formula & space group & case & experiment & functional & remark & result \\
\hline
IrNiCu3Al5 & Cm & +3% [100]/[010] shear strain & - & r²SCAN & - & density of states within about 0.2 eV of the Fermi energy 0.298 states/eV per atom; elastic strain energy 3.208 meV atom⁻¹; τ_shear 2.482 GPa \\
Al4PAsBiSb & Pm & - & - & PET-MAD-S 1.6 (machine-learned potential) & - & lowest zone-center optical phonon frequency (negative if imaginary) 35.66 1/cm \\
HfPt2S2Se4 & P3m1 & - & - & r2SCAN+rVV10 & - & calculated smallest valence-to-conduction band gap at the same k-point 1.083 eV \\
Y2NBi & P4/nmm & - & - & PBEsol & - & volume per atom 22.7 Å³ per atom \\
RuNi8 & I4/mmm & - & - & PBEsol & - & formation energy per atom 0.05 eV per atom \\
Hf3Nb2N5 & C2/m & - & - & PBEsol & - & density of states within about 0.2 eV of the Fermi energy 0.314 states/eV per atom \\
CaTiH4 & R-3m & - & - & HISS & - & volume per atom 9.2 Å³ per atom \\
Ba2LaNbO6 & C2/m & under uniaxial strain of -3% in the [010] direction & - & HSE06 & - & cell length a 10.54 Å; unit-cell parameter b 5.893 Å; unit-cell edge length c 6.219 Å; ρ_calc 6.325 g/cm³; mean nearest-neighbour (NN) spacing 2.172 Å; min. Nb–1NN distance 1.983 Å \\
Hg8Se3Te5 & P3m1 & - & - & optB88-vdW & doubtful: it includes the strain energy of another functional's geometry & formation energy per atom -0.06 eV per atom \\
A15 Nb3Pt & - & - & - & HSE06 & - & density of states within about 0.2 eV of the Fermi energy 0.835 states/eV per atom \\
ZnSnS3 & R-3 & - & - & r²SCAN & - & calculated smallest valence-to-conduction band gap at the same k-point 1.789 eV \\
KNaLiAg3P2 & R3m & - & - & PET-MAD-S 1.6+D3(BJ) (machine-learned potential) & doubtful: the cell is unstable against strain in DFT & C11 -38.43 GPa; C12 128.8 GPa; C13 23.23 GPa; C33 69.66 GPa; C44 -14.00 GPa \\
diplatinum silicide (Pt2Si) & I4/mmm & - & volume 15.49 Å³/atom (diffraction) & vdW-DF-cx & - & volume per atom 15.6 Å³ per atom \\
Pb3Si2C3 & Fmm2 & - & - & PBEsol & - & density of states within about 0.2 eV of the Fermi energy 0.530 states/eV per atom \\
Zn2Hg2SSe3 & R3m & - & - & PBE0 & - & volume per atom 25.3 Å³ per atom \\
C20H28Se4 & P-1 & keeping the C20H28S4 lattice & - & HSE06+D3 & - & mean nearest-neighbour (NN) spacing 1.197 Å; average Se-site bond length (2 nearest neighbors) 1.883 Å \\
grumiplucite (HgBi2S4) & - & - & a = 14.168, b = 4.053, c = 13.972 Å (powder X-ray diffraction, on the paper's own axes), density 7.02 g/cm³ (grumiplucite, calculated from X-ray cell) & r²SCAN & - & cell length a 14.49 Å; unit-cell parameter b 4.075 Å; unit-cell edge length c 14.21 Å; ρ_calc 6.750 g/cm³; mean nearest-neighbour (NN) spacing 2.508 Å; conventional-cell β 118.8 ° \\
MoCo3Si4 & R3 & - & - & WC & doubtful: it includes the strain energy of another functional's geometry & formation energy per atom -0.49 eV per atom \\
RbCrSe2 & R-3m & - & - & WC & - & isotropic Poisson ratio (VRH) 0.254; aggregate compressional wave velocity VP 4.141 km/s; shear sound speed (polycrystalline) 2.377 km/s; θD from elastic constants 272.8 K \\
Hf3Ta2SbN6 & P3m1 & - & - & HSE06 & doubtful: it includes the strain energy of another functional's geometry & formation energy per atom -1.14 eV per atom \\
BaSrTi2O6 & P4/mmm & - & - & r2SCAN+rVV10 & doubtful & reciprocal of the direction-averaged inverse hole effective mass 1.167 m₀ \\
ScCdGa & P-6m2 & - & - & HSE06 & - & calculated E_gap 0.00 eV \\
In3GaAs3P & P4/mmm & +1.2% (001) biaxial strain & - & MACE-MPA-0 (machine-learned potential) & - & volume per atom 22.2 Å³ per atom \\
Cd4Zn4Se7Te & Pmm2 & - & - & PBEsol & - & cell length a 4.173 Å; unit-cell parameter b 8.315 Å; unit-cell edge length c 11.93 Å; ρ_calc 5.584 g/cm³; mean nearest-neighbour (NN) spacing 2.512 Å \\